First-principles data

With PBEsol, we obtain for MoRu (space group P-6m2, no. 187) ((0001) in-plane biaxial strain of -1.2%) a volume per atom of 14.1 A^3/atom.
With PET-OMat-S (machine-learned potential), we obtain for ordered In0.5Ga0.25Al0.25Sb (space group P3m1, no. 156) a bulk modulus B of 40 GPa.
Calculations on hexagonal lanthanum chloride ((0001) in-plane biaxial strain of -1.6%) with PET-MAD-S 1.6 (machine-learned potential) yield a strain-induced change in total energy of 1.664 meV atom⁻¹ and a half-trace of the in-plane stress tensor (compression negative) of -0.621 GPa.
With WC, we obtain for Hf3SnO8 (space group P2/m, no. 10) (3 GPa) an electron effective mass m* of 0.58 m_0.
With PET-OMat-S (machine-learned potential), we obtain for In2Mn2N3Cl3 (space group P-6m2, no. 187) a bulk modulus B of 66 GPa.
With PBEsol, we obtain for Mo7RuN8 (space group P-3m1, no. 164) ((0001) in-plane biaxial strain of -0.5%) a unit cell dimension a of 2.817 Å, a c lattice constant of 22.59 Å, a mass per unit volume of 9.467 g/cc, a nearest-neighbor distance averaged over all atoms of 2.132 Å, a shortest Ru nearest-neighbour distance of 2.201 Å and a longest Ru bond length in the first coordination shell of 2.201 Å.
With PBE, we obtain for zirconium silicon sulfide (ZrSiS) (space group P4/nmm, no. 129) a bulk modulus B of 126 GPa. Experimentally, it has a bulk modulus of 141 GPa (tetragonal PbFCl-type, high-pressure synchrotron XRD).
Calculations on Zn2Sc2S5 (space group P-3m1, no. 164) with PET-OMat-S+D3(BJ) (machine-learned potential) yield a volume per atom of 18.5 A^3/atom.
With PET-MAD-S 1.6 (machine-learned potential), we obtain for SnSi4C5 (space group R3m) (at 9 GPa) (remark: without LO-TO splitting) a highest Γ-point phonon frequency of 968 1/cm.
Calculations on NiPS3 (space group C2/m) (+1% biaxial strain in the (001) plane) with r2SCAN+rVV10 yield a longest P bond length in the first coordination shell of 2.158 Å and a strain component in the direction normal to (001) of -0.373 %.
Calculations on Pb4Mg2Se4TeS (space group Amm2) with PBEsol yield a mass per unit volume of 7.012 g/cc, a nearest-neighbor distance averaged over all atoms of 2.770 Å, a unit cell dimension a of 6.029 Å, a lattice parameter b of 6.027 Å, a c lattice constant of 17.63 Å and an average distance from the Mg site to its 6 nearest neighbors of 2.908 Å.
Calculations on KAg2PS4 (space group I-42m, no. 121) (4 GPa) with PET-MAD-S 1.6 (machine-learned potential) yield a volume per atom of 20.7 A^3/atom. Measurements on KAg2PS4 (I-42m) at ambient pressure find a volume of 22.56 Å³/atom (diffraction).
With PET-MAD-S 1.6 (machine-learned potential), we obtain for ordered Mg0.5Zn0.5O (space group Cm, no. 8) ((100) in-plane biaxial strain of +2%) a strain-induced change in total energy of 5.287 meV atom⁻¹ and a half-trace of the in-plane stress tensor (compression negative) of 3.405 GPa.
With AM05, we obtain for PtTl4 (space group Im-3m, no. 229) (2 GPa) a near-Fermi-level density of states (DOS, window half-width ≈ 0.2 eV) of 0.576 states/eV per atom.
With PBEsol, we obtain for trigonal Se (space group P3121) (remark: doubtful: it relaxed to a cell whose proportions differ from the given one's by over 8%) a theoretical minimum direct band gap of 0.415 eV. In experiments on Se (P3121), the smallest direct gap is 1.95 eV (at an unstated temperature).
With HSEsol, we obtain for skutterudite iridium triarsenide a theoretical minimum direct band gap of 0.754 eV.
Calculations on rhombohedral chromium tribromide with optB86b-vdW yield a maximum atom-resolved spin moment of 2.994 μB. As measured, CrBr3 (R-3) has an ordered moment of 2.74 μB (rhombohedral layered, for Cr, 6 K, neutron powder diffraction).
Calculations on Ni3GeSi (space group Cmcm, no. 63) (under +4.5% shear between [001] and [100]) with PBEsol yield a theoretical E_gap of 0.00 eV.
Calculations on ordered LiTa0.5Nb0.5O3 (space group P4/m, no. 83) with PET-OMAD-S (machine-learned potential) yield an elastic stiffness c44 of 62.96 GPa.
With PBEsol, we obtain for RuIr2NbO8 (space group Imm2, no. 44) a unit cell dimension a of 6.451 Å, a lattice parameter b of 6.567 Å, a c lattice constant of 6.158 Å, a mass per unit volume of 8.993 g/cc, a nearest-neighbor distance averaged over all atoms of 1.971 Å and a shortest O nearest-neighbour distance of 1.939 Å.
Calculations on PdPt (space group P-3m1) (on the lattice of PdNi) with vdW-DF2 yield a theoretical E_gap of 0.00 eV.
Calculations on Si4CGe3 (space group Amm2, no. 38) (+1.6% axial strain in the [010] direction) with GFN1-xTB (tight binding) yield a near-Fermi-level density of states (DOS, window half-width ≈ 0.2 eV) of 0.158 states/eV per atom, a strain-induced change in total energy of 1.854 meV atom⁻¹ and a σ (uniaxial, tension positive) of 1.887 GPa.
Calculations on ordered HfSn0.5Si0.5O4 (space group I-4m2, no. 119) ((001) in-plane biaxial strain of -3%) with LDA yield an electron effective mass m* of 0.60 m_0.
With PBE+D3(BJ), we obtain for SnSSe (space group P-3m1) a ΔEf of -0.46 eV/atom.